First-principles data

formula	space group	case	theory	remark	result	measured
zinc metastannate	Pnc2	(010)-oriented surface, thickness t = 11.7 Å	MACE-MPA-0+D3(BJ) (machine-learned potential)	-	γ<sub>surf</sub> 1.47 J/m^2	-
Al<sub>3</sub>Pt<sub>2</sub>Sr<sub>2</sub>	C2/m	(001)-oriented surface, thickness t = 12.9 Å	DFT-LDA	-	work function Φ 3.06 eV	-
Mo<sub>4</sub>VSi<sub>10</sub>	I4/mmm	silicon-site arsenic (As<sub>Si</sub>) (site 1 of 5), doped with 5% arsenic	MS-PBEl	-	mean density of states in a window of roughly ±0.4 eV centred on E<sub>F</sub> 0.171 states/eV per atom	-
AlGa<sub>4</sub>In<sub>3</sub>N<sub>8</sub>	Pm	neutral antisite aluminum on the gallium sublattice (Al<sub>Ga</sub>) (site 2 of 4), simulation box of 32 atoms	HSEsol	-	calculated widest gap in the density of states around E<sub>F</sub> 1.923 eV; calculated energy separation between the highest filled and lowest empty states 1.923 eV	-
Zr5CoPb3	P63/mcm	Au substituting for Co, 1 in 4	DFT (PBEsol)	-	mean density of states in a window of roughly ±0.4 eV centred on E<sub>F</sub> 0.857 states/eV per atom; spin polarization near the Fermi level 0.43 %; total spin magnetic moment of the cell 1.406 μB; maximum site-projected spin moment 0.449 μB	-
AlPdCoSc	F-43m	(110)-oriented surface, thickness t = 8.7 Å	mBEEF	doubtful	work function Φ 3.98 eV	-
Rb2NiCl5	I4mm	(100) surface, 14.1 Å film	DFT-LDA	-	maximum site-projected spin moment 0.638 μB	-
TaTi<sub>2</sub>B<sub>6</sub>	P6/mmm	boron-site phosphorus (P<sub>B</sub>), substituted fraction x = 1/18	HSE06 hybrid DFT	-	mean density of states in a window of roughly ±0.4 eV centred on E<sub>F</sub> 0.222 states/eV per atom	-
PtLa<sub>6</sub>Se<sub>3</sub>S<sub>2</sub>	P-1	neutral antisite platinum on the lanthanum sublattice (Pt<sub>La</sub>) (next to 2 Pt, 1 S and 3 Se), simulation box of 36 atoms	BEEF-vdW	-	mean density of states in a window of roughly ±0.4 eV centred on E<sub>F</sub> 0.634 states/eV per atom	-
RhTeBr	P2<sub>1</sub>/m	two-dimensional (2D) nanosheet, 4-layer-thick film	HSE06+D3	-	calculated direct band gap 1.557 eV	-
Ga<sub>2</sub>Pt<sub>2</sub>Ca	I4/mmm	-	DFT (PBEsol)	-	min. optical phonon freq. at Γ (imag. as negative) 88.66 1/cm	-
Al<sub>2</sub>Nb<sub>2</sub>Ti<sub>3</sub>C<sub>3</sub>	R3m	neutral missing carbon atom (v<sub>C</sub>) (site 3 of 3), simulation box of 40 atoms	r2SCAN meta-GGA	-	mean density of states in a window of roughly ±0.4 eV centred on E<sub>F</sub> 0.413 states/eV per atom	-
KBaSb	P63/mmc	-	r2SCAN meta-GGA	-	volume 39.1 Å3/atom	-
AlCuAuMn	F-43m	(110)-oriented surface, thickness t = 8.6 Å	DFT (PBEsol)	-	avg. NN distance r<sub>NN</sub> 2.607 angstrom; distance between the top and bottom atomic planes of the slab 6.722 angstrom; closest atom–atom distance 2.571 angstrom	-
ZnLaAsN	P6<sub>3</sub>mc	neutral missing nitrogen atom (v<sub>N</sub>), 32-atom supercell, elemental reference states	r2SCAN+SOC	doubtful: it includes the strain energy of another functional's geometry	E<sub>form</sub> -1.14 eV	-
Zr3Ru2Si4	C2/m	neutral H interstitial, 27-atom cell, from the pure elements	HSE06 hybrid DFT	doubtful: it includes the strain energy of another functional's geometry	E<sub>form</sub> 0.23 eV	-
rhodium dioxide	Pa-3	-	HSE06 hybrid DFT	doubtful: it includes the strain energy of another functional's geometry	E<sub>f</sub> -0.63 eV/atom	RhO2 (P42/mnm): formation enthalpy -245 kJ/mol (extrapolated from measurements at 850 to 1,050 K, at 298 K, from a solid-state electrochemical cell's emf)
InAuTe<sub>4</sub>	P-1	-	optB88-vdW	-	mean density of states in a window of roughly ±0.4 eV centred on E<sub>F</sub> 0.402 states/eV per atom	-
Zn<sub>3</sub>SSe<sub>2</sub>	P3m1	neutral missing zinc atom (v<sub>Zn</sub>) (site 4 of 6), simulation box of 36 atoms	BLYP	-	maximum site-projected spin moment 0.000 μB	-
CaCu2GaGe	Imm2	(100) surface, 12.0 Å film	r2SCAN+SOC	doubtful: it includes the strain energy of another functional's geometry	γ<sub>surf</sub> 1.10 J/m^2	-
Sn<sub>3</sub>ZnRh<sub>4</sub>Sr<sub>2</sub>	C222	tin-site bismuth (Bi<sub>Sn</sub>) (5-fold site), substituted fraction x = 1/9	r2SCAN meta-GGA	-	a 6.316 angstrom; b 6.325 angstrom; c lattice constant 10.77 angstrom; mean dopant–neighbour distance over the 5 closest atoms 2.685 angstrom; relative change in volume per atom 0.561 %	-
Zn<sub>3</sub>Ir<sub>4</sub>Si	I4/mmm	-	DFT (PBEsol)	-	mean density of states in a window of roughly ±0.4 eV centred on E<sub>F</sub> 0.317 states/eV per atom	-
TaRu3B	Pm-3m	neutral Ta-on-Ru antisite, 35-atom cell	DFT (PBEsol)	-	mean density of states in a window of roughly ±0.4 eV centred on E<sub>F</sub> 0.427 states/eV per atom	-
LuNaSe<sub>2</sub>	R-3m	(11-20)-oriented surface, thickness t = 6.0 Å	DFT-LDA	-	calculated energy band gap 1.31 eV	-
C14 WBe<sub>2</sub>	P6<sub>3</sub>/mmc	tungsten-site zirconium (Zr<sub>W</sub>), substituted fraction x = 1/12	HSE06 hybrid DFT	-	mean density of states in a window of roughly ±0.4 eV centred on E<sub>F</sub> 0.223 states/eV per atom	-
Ti<sub>3</sub>Nb<sub>2</sub>HfC<sub>6</sub>	C2/m	neutral antisite titanium on the niobium sublattice (Ti<sub>Nb</sub>), 36-atom supercell, elemental reference states	HSE06 hybrid DFT	doubtful: it includes the strain energy of another functional's geometry	E<sub>form</sub> -0.51 eV	-
CoFeMn<sub>2</sub>	I4/mmm	(100)-oriented surface, thickness t = 6.9 Å	HSE06 hybrid DFT	-	mean density of states in a window of roughly ±0.2 eV centred on E<sub>F</sub> 0.175 states/eV per atom; spin polarization near the Fermi level 26.78 %; maximum site-projected spin moment 3.869 μB	-
Co<sub>2</sub>Cu<sub>4</sub>SiGeO<sub>10</sub>	Cm	-	MS-PBEl	-	net spin moment 0.49 μ_B/atom	-
chromium sulfide chloride	Pmmn	two-dimensional (2D) nanosheet, 2-layer-thick film	rVV10	-	net spin moment 1.00 μ_B/atom	-
CuPd<sub>5</sub>As	P4/mmm	arsenic-site aluminum (Al<sub>As</sub>), substituted fraction x = 1/4	HSE06 hybrid DFT	-	energy of substitution -0.45 eV	-
SnAg<sub>5</sub>Au<sub>6</sub>	C2/m	(010)-oriented surface, thickness t = 4.4 Å	HSE06 hybrid DFT	-	work function Φ 4.44 eV	-
SrH<sub>2</sub>S<sub>2</sub>	P-3m1	-	r2SCAN+D3(BJ)	-	harmonic average of the effective mass of holes over crystal directions 0.876 mₑ	-